{"compound": "Al₅PAs₃Sb", "space_group": "No. 21", "system": "C2 order with 40% unlike pairs", "method": "HSE06", "enthalpy of formation [eV atom⁻¹]": -0.55}
{"compound": "NiPtRhOs", "space_group": "No. 47", "system": "on the lattice of FeRhPtNi", "method": "PBEsol+DMFT", "maximum long-time d-shell magnetic moment in the paramagnetic phase [μ_B]": 0.133, "largest instantaneous d-electron local moment [μ_B]": 1.260, "ratio of the quasiparticle effective mass to the band mass": 1.165}
{"compound": "GaY₃Se₄S₂", "space_group": "No. 1", "method": "r2SCAN", "V/N [A^3/atom]": 25.1}
{"compound": "BiKCs₂Br₆", "space_group": "No. 225", "method": "BEEF-vdW", "effective mass of electrons [m_0]": 0.59}
{"compound": "CuBSSe", "space_group": "No. 9", "system": "+1.6% biaxial strain in the (100) plane", "method": "r2SCAN", "V/N [A^3/atom]": 15.8}
{"compound": "SnAlCa₆O₂", "space_group": "No. 225", "system": "-1.5% biaxial strain in the (001) plane", "method": "PBEsol", "calculated energy gap [eV]": 0.00}
{"compound": "Ag3Cu3Sn2", "space_group": "Pmmm", "method": "PBEsol", "DOS within ~0.2 eV of EF [states/eV per atom]": 0.287, "GH [GPa]": 27.76, "Young's modulus E in the Hill approximation [GPa]": 76.90, "isotropic Poisson ratio (VRH)": 0.385, "polycrystalline P-wave velocity [km s⁻¹]": 3.909, "polycrystalline shear wave velocity [km s⁻¹]": 1.691}
{"compound": "NiV₅", "space_group": "No. 194", "method": "r2SCAN", "calculated energy gap [eV]": 0.00}
{"compound": "PbSiCl6", "space_group": "Fm-3m", "method": "PBEsol", "V/N [A^3/atom]": 32.0}
{"compound": "beryllia (BeO)", "space_group": "No. 136", "system": "+1% biaxial strain in the (100) plane", "method": "PET-MAD-S 1.6+D3(BJ) (machine-learned potential)", "V/N [A^3/atom]": 7.1, "expt.": "unstrained BeO (P42/mnm): volume 6.97 Å³/atom (diffraction)"}
{"compound": "LaScO3", "space_group": "Imma", "method": "r²SCAN-L", "remark": "doubtful: the cell isn't fully relaxed", "V/N [A^3/atom]": 13.3, "expt.": "LaScO3 (Pnma): volume 13.31 Å³/atom (diffraction)"}
{"compound": "Au₃AsSSe₃", "space_group": "No. 8", "method": "PET-OMat-S (machine-learned potential)", "remark": "without LO-TO splitting", "highest phonon wavenumber at q = 0 (without LO–TO splitting) [cm⁻¹]": 228}
{"compound": "Ag₂V₃", "space_group": "No. 139", "method": "r2SCAN", "crystallographic density Dx [g/cm3]": 8.229, "average nearest-neighbor distance [Å]": 2.626, "lattice parameter a [Å]": 3.022, "length of lattice vector c [Å]": 16.28, "V-site bond length averaged over the 8 nearest neighbours [Å]": 2.597}
{"compound": "La₂SbSe", "space_group": "No. 227", "system": "-1.2% biaxial strain in the (001) plane", "method": "r2SCAN", "crystallographic density Dx [g/cm3]": 6.380, "average nearest-neighbor distance [Å]": 3.108, "shortest center-to-vertex distance in the Se coordination polyhedron [Å]": 3.086, "maximum distance from Se to its first-shell neighbors [Å]": 3.140, "lattice strain perpendicular to the (001) planes [%]": 0.317}
{"compound": "Pt₅NiRh₄", "space_group": "No. 156", "system": "on the lattice of Rh4NiCu5", "method": "r2SCAN", "remark": "doubtful", "magnetic moment [Bohr magnetons per atom]": 0.39}
{"compound": "Rh₆FeTa", "space_group": "No. 123", "method": "HSE06", "magnetic moment [Bohr magnetons per atom]": 0.52}
{"compound": "Mg2GeSn3O6", "space_group": "Cm", "system": "on the lattice of Mg2CdSn3O6", "method": "PBEsol+D3", "calculated lowest direct band-gap energy E_dir [eV]": 1.452}
{"compound": "CuSr₂H₆", "space_group": "No. 164", "method": "PBEsol", "elastic constant C33 [GPa]": 91.59, "elastic constant C44 [GPa]": 35.81, "isotropic Poisson ratio (VRH)": 0.232, "polycrystalline P-wave velocity [km s⁻¹]": 4.907, "polycrystalline shear wave velocity [km s⁻¹]": 2.898, "elastic Debye temperature θD [K]": 433.3}
{"compound": "VTaSi₆C₈", "space_group": "No. 6", "system": "-3% uniaxial strain along [100]", "method": "PBEsol+DMFT", "maximum long-time d-shell magnetic moment in the paramagnetic phase [μ_B]": 0.389, "largest instantaneous d-electron local moment [μ_B]": 1.733, "ratio of the quasiparticle effective mass to the band mass": 1.187}
{"compound": "Ag₃Au₈", "space_group": "No. 12", "system": "+3% biaxial strain in the (001) plane, other dimensions held", "method": "HSE06", "DOS within ~0.4 eV of EF [states/eV per atom]": 0.228}
{"compound": "PdNiK₄Se₄", "space_group": "No. 12", "system": "on the lattice of K4NiPdTe4", "method": "r²SCAN50", "calculated lowest direct band-gap energy E_dir [eV]": 4.117}
{"compound": "Ni₄PtFe", "space_group": "No. 65", "system": "+4.5% biaxial strain in the (100) plane", "method": "r2SCAN", "magnetic moment [Bohr magnetons per atom]": 1.10}
{"compound": "MoCr₆Nb", "space_group": "No. 123", "method": "r2SCAN", "enthalpy of formation [eV atom⁻¹]": 0.28}
{"compound": "InBiF₆", "space_group": "No. 148", "method": "LDA", "bulk modulus [GPa]": 64}